Simulation summary

We ran DFT-r2SCAN on monoclinic CuAgB2S2Se2 in C2 and found that its density is 5.211 g/cm³, its mean distance to the nearest neighbour is 2.100 Å, its lattice constant a is 7.575 Å, its lattice constant b is 9.157 Å, its lattice constant c is 5.226 Å and its β of the conventional cell is 133.1 °. When monoclinic InHBr in C2/m is calculated with DFT-PBEsol, the formation energy is -0.4 eV/atom. We ran DFT-HSE06 on tetragonal CsSn4Bi3 in P4/mmm and found that its computed band gap is 0.0 eV. When monoclinic Cd4Br3Cl5 in Pm is calculated with rVV10 (remark: doubtful), the hole mass (harmonic mean over directions) is 1.295 m_e. When tetragonal AgRuAu2 in I-4m2 is calculated with SevenNet-0 (machine-learned potential) (remark: doubtful: it relaxed to a cell whose proportions differ from the given one's by over 8%; without LO-TO splitting), the highest zone-center phonon is 177 cm-1. When tetragonal CsLiSe in P4/nmm is calculated with DFT-PBEsol, the elastic Debye temperature is 188.4 K. When rhombohedral GaAl4As3Bi2 in R3m is calculated with DFT-r2SCAN, the formation energy is -0.3 eV/atom. When chalcopyrite copper indium sulfide is calculated with DFT-HSE06 (remark: doubtful: it includes the strain energy of another functional's geometry), the formation energy is -0.6 eV/atom. In the lab, CuInS2 (I-42d) shows a formation enthalpy of -222 kJ/mol (give or take 0.034, from 902 to 1,110 K, by Knudsen-cell mass spectrometry).